Computed values

1. zinc-blende AlAs [F-43m], -0.8% biaxial strain in the (110) plane: PBE+D4 V/N 22.5 A^3/atom [experiment: unstrained AlAs (F-43m): volume = 22.67 Å³/atom (diffraction)]
2. rhombohedral ordered In0.5Ga0.5N [R3m], uniaxial strain ∥ [0001]: +1.5%: MACE-MPA-0 (machine-learned potential) V/N 14.0 A^3/atom
3. cubic ordered Hf0.25Zr0.75N [Pm-3m]: PBEsol V/N 11.7 A^3/atom
4. CsCl-type MgAu: TPSS V/N 17.7 A^3/atom [experiment: volume = 17.48 Å³/atom (diffraction)]
5. rocksalt InN: PBEsol V/N 12.5 A^3/atom [experiment: InN (P63mc): volume = 15.39 Å³/atom (diffraction)]
6. rocksalt CaS [Fm-3m], biaxial ε∥ = +2.4%, (001) plane: PBE+D3(BJ) V/N 23.4 A^3/atom [experiment: unstrained CaS (Fm-3m): volume = 23.03 Å³/atom (diffraction)]
7. trigonal ordered Ga0.25Al0.75Sb [P3m1]: PBEsol V/N 29.1 A^3/atom
8. cubic GaP, biaxial ε∥ = +1.2%, (001) plane: PBEsol V/N 20.3 A^3/atom [experiment: unstrained GaP (F-43m): volume = 20.24 Å³/atom (diffraction)]